Computed values

We ran PBEsol on zinc-blende manganese mononitride and found that its average DOS within approximately ±0.2 eV of the Fermi level is 0.578 states/eV per atom, its Fermi velocity averaged over the Fermi surface is 1.407 10⁵ m/s, its isotropic shear modulus μ (Hill approximation) is 21.63 GPa, its E_VRH is 63.35 GPa, its elastic stiffness coefficient c11 is 359.1 GPa and its elastic stiffness coefficient c12 is 266.5 GPa.

When HfTa2Pt2S10 [C2/m] (under 3 GPa) is calculated with r²SCAN+D3(BJ), the d_max from Ta to its first coordination shell is 2.513 Å and the volume change is -6.300 %.

When Mo3S4Te2 [P3m1] (-1% biaxial strain in the (0001) plane) is calculated with PET-OMat-S+D3(BJ) (machine-learned potential), the cell volume per atom is 19.6 Å^3/atom.

We ran HSE06 on Au2Pb [Fm-3m] and found that its theoretical band gap is 0.00 eV. Experiment gives Au2Pb (Fd-3m) a band gap of 0 eV (a metal, no gap).

When V3Mo4 [R-3] is calculated with r²SCAN, the average DOS within approximately ±0.4 eV of the Fermi level is 0.709 states/eV per atom.

We ran LDA on W2AuSe4 [Fd-3m] and found that its average DOS within approximately ±0.4 eV of the Fermi level is 1.004 states/eV per atom.

We ran PBEsol on molybdenum sesquisulfide (Mo2S3) [P2_1/m] (ε_biax = +0.75% in the (001) plane) and found that its E_strain is 0.956 meV/atom and its direction-averaged in-plane stress σ_ip (positive for tension) is 1.505 GPa.

When RbCN [R3m] is calculated with LDA, the effective mass of electrons is 0.89 m₀.

We ran HSE06 on Zr2AlB [R-3m] and found that its theoretical band gap is 0.00 eV.

When Sr2SiCN4 [C2/m] (ε_biax = -2.4% in the (001) plane) is calculated with HSE06@PBE, the theoretical band gap is 2.36 eV.

We ran PET-OMat-S (machine-learned potential) on Co3Ni7 [C2/m] and found that its E_form is 0.00 eV/atom.

When Co2RuSi2 [R3m] is calculated with PET-OMat-S (machine-learned potential), the E_form is -0.35 eV/atom.

When Ta4Rh [I4/m] (-3% biaxial strain in the (001) plane) is calculated with r²SCAN, the cell volume per atom is 16.7 Å^3/atom.

We ran rVV10 on V5CrFe4 [P4/mmm] and found that its average DOS within approximately ±0.2 eV of the Fermi level is 1.117 states/eV per atom, its spin polarisation of the electronic states near the Fermi level is 57.24 %, its isotropic shear modulus μ (Hill approximation) is 75.79 GPa, its E_VRH is 203.5 GPa, its elastic stiffness coefficient c11 is 319.9 GPa and its elastic stiffness coefficient c12 is 158.6 GPa.

When Sr2MnGe2OS6 [P-421m] (spins alternating (100) planes) is calculated with HISS, the theoretical direct gap E_g,dir is 4.085 eV and the maximum local spin moment is 4.471 Bohr magnetons. When Sr2MnGe2OS6 (P-421m) is measured, the band gap is 3.2 eV (powder, diffuse reflectance).

When BaCu4P2 [R-3m] (ε_biax = -1% in the (0001) plane) is calculated with r²SCAN, the a is 4.022 Å, the unit-cell edge length c is 24.58 Å, the density is 6.558 g/cm3, the avg. NN distance r_NN is 2.473 Å, the minimum first-shell coordination distance d_min of P is 2.340 Å and the d_max from P to its first coordination shell is 2.648 Å.

When ScTiGeN [P-3m1] is calculated with HSE06, the lowest optical phonon frequency at Γ (imaginary shown as negative) is 88.91 cm-1.

We ran PBEsol on Mg2SSe [P3m1] and found that its E_form is -1.31 eV/atom.

When LiCaBN2 [I-4m2] is calculated with r²SCAN, the isotropic shear modulus μ (Hill approximation) is 11.76 GPa, the E_VRH is 33.27 GPa, the elastic stiffness coefficient c11 is 76.62 GPa, the elastic stiffness coefficient c12 is 65.51 GPa and the elastic stiffness coefficient c13 is 50.87 GPa.

We ran HSE06 on Na2SiSe3 [Cmc2_1] (ε_biax = +0.5% in the (001) plane) and found that its theoretical band gap is 3.16 eV.

When Ti6Ge2Pt [P-62m] is calculated with AM05, the average DOS within approximately ±0.2 eV of the Fermi level is 0.979 states/eV per atom.

When FePt3Ni3 [R3m] is calculated with PET-OMat-S (machine-learned potential) (remark: without LO-TO splitting), the highest-frequency Γ mode without LO–TO splitting is 273 cm-1.

We ran HSE06 on Ti4O5 [I4/m] (uniaxially strained by +2% along [001]) and found that its cell volume per atom is 10.0 Å^3/atom.

We ran HSE06 on Zn2Si2PSb2As [P1] (ordered P1 structure with 67% unlike-atom pairs) and found that its cell volume per atom is 23.6 Å^3/atom.